HSE run on Co₄N₁₂OP₆ in I-43m (remark: not the ground state) finished: maximum spin magnetic moment on a single atom = 2.675 μ_B
DFT-LDA run on CuMnO2 in P-1, -1% biaxial strain in the (001) plane finished: maximum spin magnetic moment on a single atom = 3.739 μ_B; vs experiment: unstrained CuMnO2 (triclinic low-temperature crednerite (C-1 setting), P-1): ordered moment = 3.03 μB (for Mn, 4 K, neutron powder diffraction)
r²SCAN+rVV10+SOC run on C₁₂H₁₄MnN₄O₁₄ in P-1, under an applied pressure of 1.5 GPa finished: maximum spin magnetic moment on a single atom = 4.190 μ_B, maximum absolute site-resolved orbital moment m_orb = 0.012 μ_B
DFT-LDA run on SrMnIn3 in Pm-3m finished: maximum spin magnetic moment on a single atom = 1.958 μ_B
HSE run on FeGaO4 in P21/c (remark: not the ground state) finished: maximum spin magnetic moment on a single atom = 2.754 μ_B
GGA-PBEsol run on Mn₂RhSe₄ in C2/m, 120° spiral magnetic order finished: maximum spin magnetic moment on a single atom = 2.798 μ_B, energy difference ΔE with respect to the FM-initialised solution = 20.37 meV per Mn atom
HSE run on Ni₂O₅Pb₃ in Cmmm finished: maximum spin magnetic moment on a single atom = 0.003 μ_B
BLYP run on MnNiF6 in R-3 finished: maximum spin magnetic moment on a single atom = 2.752 μ_B
MGGAC run on C4H24Cl2N8NiO8Te4 in P-1 finished: maximum spin magnetic moment on a single atom = 0.986 μ_B
HSE06+D3(BJ) run on CuS₂C₂O₆H₆ in P-1 finished: maximum spin magnetic moment on a single atom = 0.806 μ_B
HSE run on AcCuTeO6 in P312 finished: maximum spin magnetic moment on a single atom = 1.020 μ_B
TM run on MnO₆SeSr in P312, using the SrMnSO₆ cell parameters finished: maximum spin magnetic moment on a single atom = 2.624 μ_B